DFT results

DFT-r2SCAN run on sylvanite AuAgTe4 finished: lattice constant a = 9.010 Å, lattice constant b = 4.618 Å, lattice constant c = 10.24 Å, density = 7.661 g/cm³, mean distance to the nearest neighbour = 2.711 Å, β of the conventional cell = 124.0 ° [expt.: b = 4.478 Å (X-ray structure refinement, on the paper's own axes), density 8.1 g/cm³]
DFT-r2SCAN run on fluorite-type titanium(II) hydride, [111] axis strained uniaxially by -1.2% finished: lattice constant a = 4.415 Å, density = 3.851 g/cm³, mean distance to the nearest neighbour = 1.900 Å, shortest distance from Ti to its first shell of neighbours = 1.900 Å, longest distance from Ti to its first shell of neighbours = 1.916 Å, mean transverse strain = 0.783 % [expt.: unstrained TiH2 (Fm-3m): a = 4.454 Å (high-temperature form, above 37 C); unstrained TiH2 (fcc, Fm-3m): density 3.752 g/cm³]
DFT-PBEsol run on VNbO4 (space group Cmmm), (010)-plane biaxial strain: +3% finished: lattice constant a = 6.768 Å, lattice constant b = 6.573 Å, lattice constant c = 3.040 Å, density = 5.105 g/cm³, mean distance to the nearest neighbour = 1.997 Å, shortest distance from V to its first shell of neighbours = 1.974 Å
DFT (LDA) run on Bi3SbS2Te4 (space group Cm) finished: lattice constant a = 19.49 Å, lattice constant b = 4.209 Å, lattice constant c = 7.277 Å, density = 7.438 g/cm³, mean distance to the nearest neighbour = 2.891 Å, β of the conventional cell = 98.20 °
DFT-PBE run on W2MoO9 (space group P-3m1), +3.6% biaxial strain in the (0001) plane finished: lattice constant a = 5.609 Å, lattice constant c = 6.359 Å, density = 5.824 g/cm³, mean distance to the nearest neighbour = 1.933 Å, shortest distance from W to its first shell of neighbours = 1.937 Å, longest distance from W to its first shell of neighbours = 1.938 Å
DFT-r2SCAN run on SrCaSi (space group Pnma), (001)-plane biaxial strain: +1% finished: lattice constant a = 8.181 Å, lattice constant b = 4.988 Å, lattice constant c = 9.033 Å, density = 2.807 g/cm³, mean distance to the nearest neighbour = 3.118 Å, shortest distance from Sr to its first shell of neighbours = 3.258 Å [expt.: SrCaSi (Pnma): a = 8.108, b = 4.944, c = 9.17 Å (single crystal, single-crystal X-ray diffraction, on the paper's own axes)]
DFT-PBEsol run on Ge2Bi2Te5 (space group Cm), (001)-plane biaxial strain: -1.6% finished: lattice constant a = 13.33 Å, lattice constant b = 6.000 Å, lattice constant c = 9.482 Å, density = 7.246 g/cm³, mean distance to the nearest neighbour = 2.861 Å, shortest distance from Ge to its first shell of neighbours = 2.739 Å [expt.: unstrained Ge2Bi2Te5 (trigonal, P-3m1): density 7.244 g/cm³ (calculated from lattice parameters)]
DFT-r2SCAN run on WMoN2 (space group Pmm2), [100] axis strained uniaxially by +0.75% finished: lattice constant a = 2.882 Å, lattice constant b = 2.864 Å, lattice constant c = 4.961 Å, density = 12.48 g/cm³, mean distance to the nearest neighbour = 2.172 Å, shortest distance from W to its first shell of neighbours = 2.153 Å
DFT-PBE run on MgCd2STe2 (space group Imm2) finished: lattice constant a = 4.489 Å, lattice constant b = 4.513 Å, lattice constant c = 18.72 Å, density = 4.697 g/cm³, mean distance to the nearest neighbour = 2.692 Å, shortest distance from Mg to its first shell of neighbours = 2.527 Å
DFT-r2SCAN run on K3TaNb2O9 (space group Amm2) finished: lattice constant a = 3.978 Å, lattice constant b = 17.07 Å, lattice constant c = 5.705 Å, density = 5.383 g/cm³, mean distance to the nearest neighbour = 2.089 Å, shortest distance from K to its first shell of neighbours = 2.753 Å
rev-vdW-DF2 run on FeCl2 (iron dichloride) (space group R-3m), (0001)-plane biaxial strain: +1.5% finished: lattice constant a = 3.523 Å, lattice constant c = 17.37 Å, density = 3.383 g/cm³, mean distance to the nearest neighbour = 2.461 Å, shortest distance from Fe to its first shell of neighbours = 2.461 Å, longest distance from Fe to its first shell of neighbours = 2.461 Å [expt.: unstrained FeCl2 (CdCl2 type, R-3m): a = 3.579 Å; unstrained FeCl2 (lawrencite, R-3m): density 3.16 g/cm³ (specific gravity)]
DFT-PBEsol run on Sc3GaO6 (space group R3), under an applied pressure of 5 GPa finished: lattice constant a = 5.230 Å, lattice constant c = 14.47 Å, density = 4.368 g/cm³, mean distance to the nearest neighbour = 1.974 Å, shortest distance from O to its first shell of neighbours = 1.903 Å, longest distance from O to its first shell of neighbours = 2.245 Å
DFT-PBE run on Sc2TiFe2Ge3 (space group Cmcm) finished: lattice constant a = 3.996 Å, lattice constant b = 10.06 Å, lattice constant c = 12.79 Å
DFT-PBEsol run on ZrWMo4N6 (space group P3m1) finished: lattice constant a = 2.864 Å, lattice constant c = 17.16 Å, density = 10.12 g/cm³, mean distance to the nearest neighbour = 2.163 Å, shortest distance from Mo to its first shell of neighbours = 2.138 Å, longest distance from Mo to its first shell of neighbours = 2.201 Å
DFT-PBE run on Cu2InGaO4 (space group P-6m2), -0.75% uniaxial strain along [0001] finished: lattice constant a = 3.196 Å, lattice constant c = 23.11 Å, density = 6.102 g/cm³, mean distance to the nearest neighbour = 1.915 Å, shortest distance from O to its first shell of neighbours = 1.846 Å, longest distance from O to its first shell of neighbours = 2.075 Å
DFT (LDA) run on K2NiAs2 (space group Cmcm), (100)-plane biaxial strain: -2.4% finished: lattice constant a = 6.558 Å, lattice constant b = 13.20 Å, lattice constant c = 5.479 Å, density = 4.015 g/cm³, mean distance to the nearest neighbour = 2.665 Å, shortest distance from K to its first shell of neighbours = 3.072 Å [expt.: K2NiAs2 (Cmcm): a = 6.606, b = 13.867, c = 5.745 Å (diffraction, on the paper's own axes)]
DFT-PBE run on Mg3N2O8 (space group P2_1/c), [001] axis strained uniaxially by +1% finished: lattice constant a = 4.674 Å, lattice constant b = 8.399 Å, lattice constant c = 8.678 Å, density = 2.660 g/cm³, mean distance to the nearest neighbour = 1.534 Å, shortest distance from Mg to its first shell of neighbours = 2.001 Å
DFT-PBEsol run on Fe3Co2Pd (space group P-3m1) finished: lattice constant a = 4.050 Å, lattice constant c = 5.038 Å, density = 9.090 g/cm³, mean distance to the nearest neighbour = 2.431 Å
DFT-PBEsol run on RbNaLi2Cl6 (space group Pmm2), under an applied pressure of 1.5 GPa finished: lattice constant a = 4.757 Å, lattice constant b = 9.978 Å, lattice constant c = 4.586 Å, density = 2.556 g/cm³, mean distance to the nearest neighbour = 2.562 Å, shortest distance from Rb to its first shell of neighbours = 3.285 Å
DFT-PBEsol run on Rb2ScAgCl6 (space group P4/mmm), [110] axis strained uniaxially by +1% finished: lattice constant a = 7.384 Å, lattice constant c = 5.014 Å, density = 3.259 g/cm³, mean distance to the nearest neighbour = 2.694 Å, shortest distance from Rb to its first shell of neighbours = 3.613 Å, longest distance from Rb to its first shell of neighbours = 3.692 Å
DFT-PBE run on Mn8Hg4B (space group Fd-3m) finished: lattice constant a = 12.37 Å
PBE+U run on ScV4Cu3O12 (space group C2/m) finished: lattice constant a = 10.40 Å, lattice constant b = 7.388 Å, lattice constant c = 7.355 Å, β of the conventional cell = 134.5 °
DFT-PBEsol run on Pb2HfZrO6 (space group P4/mmm) finished: lattice constant a = 4.125 Å, lattice constant c = 8.252 Å, density = 9.227 g/cm³, mean distance to the nearest neighbour = 2.228 Å, shortest distance from Zr to its first shell of neighbours = 2.062 Å, longest distance from Zr to its first shell of neighbours = 2.077 Å
DFT-PBEsol run on Si2GeN4 (space group P1), -0.5% uniaxial strain along [010] finished: lattice constant a = 5.741 Å, lattice constant b = 7.859 Å, lattice constant c = 7.932 Å, density = 3.949 g/cm³, mean distance to the nearest neighbour = 1.746 Å, shortest distance from N to its first shell of neighbours = 1.707 Å
DFT-PBE run on NaLaZr2O6 (space group I-42m), (001)-plane biaxial strain: -2% finished: lattice constant a = 5.611 Å, lattice constant c = 8.479 Å, density = 5.477 g/cm³, mean distance to the nearest neighbour = 2.175 Å, shortest distance from Na to its first shell of neighbours = 2.673 Å, longest distance from Na to its first shell of neighbours = 2.806 Å
DFT-PBEsol run on PtNiSi2 (space group Pmn21) finished: lattice constant a = 3.497 Å, lattice constant b = 5.341 Å, lattice constant c = 5.759 Å, density = 9.570 g/cm³, mean distance to the nearest neighbour = 2.345 Å, shortest distance from Si to its first shell of neighbours = 2.342 Å
PBE+D3(BJ) run on Ga3SeS2 (space group C2/m), (010)-plane biaxial strain: -0.8% finished: lattice constant a = 18.84 Å, lattice constant b = 3.675 Å, lattice constant c = 8.003 Å, density = 4.369 g/cm³, mean distance to the nearest neighbour = 2.362 Å, shortest distance from S to its first shell of neighbours = 2.338 Å
PBE+D3(BJ) run on Ga2SeS (space group P3m1), [11-20] axis strained uniaxially by -1% finished: lattice constant a = 3.692 Å, lattice constant c = 31.34 Å, density = 4.526 g/cm³, mean distance to the nearest neighbour = 2.413 Å, shortest distance from S to its first shell of neighbours = 2.373 Å, longest distance from S to its first shell of neighbours = 2.381 Å
DFT-PBEsol run on MnFe2Pt3Ni6 (space group Pmm2) finished: lattice constant a = 3.633 Å, lattice constant b = 3.637 Å, lattice constant c = 10.92 Å, density = 12.70 g/cm³, mean distance to the nearest neighbour = 2.554 Å
PBE+U run on Sr2MnB6O12 (space group R-3) finished: lattice constant a = 6.999 Å, lattice constant c = 17.12 Å
DFT-PBEsol run on Ga7N4P3 (space group R3m), +1% uniaxial strain along [0001] finished: lattice constant a = 3.450 Å, lattice constant c = 60.67 Å, density = 5.073 g/cm³, mean distance to the nearest neighbour = 2.065 Å, shortest distance from P to its first shell of neighbours = 2.238 Å, longest distance from P to its first shell of neighbours = 2.370 Å
DFT-PBEsol run on Y2FeO4 (space group I4/mmm), at 4 GPa finished: lattice constant a = 3.774 Å, lattice constant c = 11.63 Å, density = 5.968 g/cm³, mean distance to the nearest neighbour = 2.064 Å, mean distance from the Fe site to its 4 nearest neighbours = 1.887 Å